According to r²SCAN+rVV10, Te4 Y1 Zr1 (No. 10) has an elastic constant (C11) of 39.3 GPa, an elastic constant (C12) of 17.8 GPa, an elastic constant (C13) of 16.9 GPa, an elastic constant (C22) of 56.8 GPa, an elastic constant (C23) of 16.2 GPa and an elastic constant (C33) of 57.3 GPa.
At the r²SCAN+rVV10 level, Na2 Pu1 Te4 U1 (No. 10) shows a states at Fermi level with spin-orbit coupling of 0.32 per eV per atom.
According to r²SCAN + spin-orbit coupling, Bi2O(SO4)2 (P-1) has a r2SCAN gap with the coupling of 3.50 eV.
According to DFT-HSE06, ZrSeS (Pmn21) has a calculated band gap of 1.4 eV. Measurements on ZrSeS (alloy, P-3m1) find a band gap of 1.32 eV (optical absorption).
At the DFT-r2SCAN level, Fe1 Hf1 Mn1 Ti1 (No. 99) shows a reflectance (450 nm) of 46 %, a reflectance (550 nm) of 45 %, a reflectance (633 nm) of 45 % and a reflectance (650 nm) of 46 %.
According to DFT-r2SCAN, Ag1 Cs2 F4 Li1 (No. 82) has a nearest neighbours (Li–F) of 1.88 Å, a nearest neighbours (Ag–F) of 2.30 Å and a nearest neighbours (Cs–F) of 2.88 Å.
According to r²SCAN shifted to the HSE06 gap + spin-orbit coupling, Ba5 Bi3 F1 (No. 140) has a refractive index at 589 nm (across c) of 3.32 and a refractive index at 589 nm (along c) of 3.48.
At the DFT-r2SCAN level, ScZrZn2 (Cmcm) shows a mean Bader basin volume (Sc) of 12.0 Å³, a mean Bader basin volume (Zr) of 17.5 Å³ and a mean Bader basin volume (Zn) of 22.0 Å³.
According to DFT-r2SCAN, Ni1 W4 Zr9 (No. 194) has a width of hyperbolic range of 0.00 eV and a mean interband ε2 from 800 to 2500 nm of 55.
According to r²SCAN + spin-orbit coupling, Cs3 F8 Mg1 Rb3 (No. 166) has a r2SCAN gap with the coupling of 5.20 eV.
At the r²SCAN+rVV10 level, La6As3TeSe2 (C2/m) shows a plasma frequency of 3.70 eV, a rms Fermi velocity of 6.17 ×10⁵ m/s, a resistivity times mean free path of 23.2 ×10⁻¹⁶ Ω m², a lowest plasma frequency of 3.55 eV, a highest plasma frequency of 3.86 eV and a resistivity times mean free path along best axis of 21.9 ×10⁻¹⁶ Ω m².
At the DFT-r2SCAN level, NbCoRhCu (F-43m) shows a nearest neighbours (Co–Cu) of 2.60 Å, a nearest neighbours (Nb–Co) of 2.60 Å and a nearest neighbours (Nb–Rh) of 2.60 Å.